DFT results

r²SCAN gives NaNi2Ge (P6_3/mmc, No. 194) an average volume per atom of 17.8 A^3/atom. r²SCAN predicts that CoPt3 (Pm-3m) has an average volume per atom of 14.5 A^3/atom. Experimentally, it has a volume of 14.06 Å³/atom (diffraction). r²SCAN gives Nb2Mn3Co (P6_3/mmc, No. 194) an average volume per atom of 14.0 A^3/atom. r²SCAN predicts that MgRu4Si3 (P4/mmm, No. 123) has an average volume per atom of 12.7 A^3/atom. r2SCAN+U gives Co2P3O10 (P-1, No. 2) an average volume per atom of 15.0 A^3/atom. vdW-DF-cx gives TeSe4I (C2/m) an average volume per atom of 27.3 A^3/atom. r2SCAN+rVV10 gives La2Ni2Zn (Immm) an average volume per atom of 20.0 A^3/atom. r²SCAN gives Cs2NbF6 (P-3m1, No. 164) an average volume per atom of 19.3 A^3/atom. In the lab, it shows a volume of 19.50 Å³/atom (293 K, diffraction). r²SCAN predicts that LiSi2N3 (Cmc2_1, No. 36) has an average volume per atom of 9.7 A^3/atom. HSE predicts that ferric sulphate (P2_1/c, No. 14) has an average volume per atom of 12.5 A^3/atom. As measured, it has a volume of 12.11 Å³/atom (diffraction). r2SCAN+rVV10 gives SrGeSe2 (Pmc21) an average volume per atom of 25.8 A^3/atom. r²SCAN predicts that Fe3CoGa (R-3m, No. 166) has an average volume per atom of 11.8 A^3/atom. GGA-PBEsol gives Sc4O (Cmce, No. 64) an average volume per atom of 18.7 A^3/atom. r2SCAN+rVV10 predicts that Sb2P3Te9 (P2_1/c, No. 14) has an average volume per atom of 32.4 A^3/atom. HSE06+D3 predicts that AgVOF4 (P2_1/c, No. 14) has an average volume per atom of 13.4 A^3/atom. r²SCAN predicts that Sc8OsPt2 (C2/m, No. 12) has an average volume per atom of 20.5 A^3/atom. r²SCAN predicts that RbAu3In4 (P4/mmm, No. 123) has an average volume per atom of 25.6 A^3/atom. r²SCAN gives MnBrF (Pmmn, No. 59) an average volume per atom of 21.4 A^3/atom. r²SCAN predicts that ZnTi4N3 (P6_3/mmc, No. 194) has an average volume per atom of 11.2 A^3/atom. r2SCAN+rVV10 predicts that Ag3SbSe2S2 (C2, No. 5) has an average volume per atom of 24.3 A^3/atom. LDA gives NiInSb (F-43m, No. 216) an average volume per atom of 19.1 A^3/atom. r²SCAN predicts that LuNi2O4 (Fd-3m, No. 227) has an average volume per atom of 11.2 A^3/atom. r²SCAN predicts that alpha-lead(IV) oxide has an average volume per atom of 13.7 A^3/atom. As measured, it has a volume of 13.49 Å³/atom (diffraction). r²SCAN gives ZrTi4C5 (C2/m, No. 12) an average volume per atom of 10.8 A^3/atom.